Simulation summary

- Li8 Ni1 [No. 139]: BEEF-vdW volume 16.7 Å³ per atom
- Au1 Pd6 Pt1 [No. 123]: PET-MAD-S 1.6 (machine-learned potential) K_0 168 GPa
- Ag2 Ga1 Mg6 [No. 164]: AM05 (remark: doubtful: it includes the strain energy of another functional's geometry) E_form -0.12 eV atom⁻¹
- K1 S2 Sn1 [No. 166]: PET-OMAD-S (machine-learned potential) K_0 39 GPa
- Ag4 Co3 Ir1 Te8 [No. 166]: r2SCAN lattice parameter along the a axis 7.727 Å, cell parameter along the c axis 23.86 Å, D_calc 7.354 g/cm3, avg. NN distance r_NN 2.597 Å
- α-germanium selenide [No. 62], under uniaxial strain of +0.75% in the [010] direction: GW (G0W0@r2SCAN) computed energy band gap 1.37 eV; vs measured: unstrained GeSe (Pnma): band gap = 1.13 eV (single crystal, room-temperature absorption)
- Mn1 O6 Ra1 Te1 [No. 149], at a pressure of 6 GPa: BEEF-vdW magnetic moment 0.33 μ_B/atom
- S2 Te1 Zr1 [No. 6], ε_biax = +1% in the (001) plane: r2SCAN+D3(BJ) lattice parameter along the a axis 5.538 Å, unit-cell edge length b 3.796 Å, cell parameter along the c axis 9.331 Å, D_calc 4.827 g/cm3, avg. NN distance r_NN 2.478 Å, shortest S–neighbor distance in the first coordination shell 2.060 Å
- wolframite-type indium tantalate, -3% [100] uniaxial strain, lateral dimensions fixed: PBEsol (remark: without LO-TO splitting) highest optical phonon frequency at Γ 834 1/cm; vs measured: unstrained InTaO4 (P2/c): highest zone-centre phonon = 829 cm⁻¹ (powder, Raman scattering)
- C2 Hg1 N2 O2 [No. 64], at a pressure of 1.5 GPa: r2SCAN+D3(BJ) volume 13.9 Å³ per atom
- Co3 In1 Sc2 [No. 194]: r2SCAN lattice parameter along the a axis 5.054 Å, cell parameter along the c axis 8.650 Å, D_calc 6.623 g/cm3, avg. NN distance r_NN 2.608 Å
- Co2NiAg3 [P3m1], +1% biaxial strain in the (0001) plane: PBEsol volume 13.9 Å³ per atom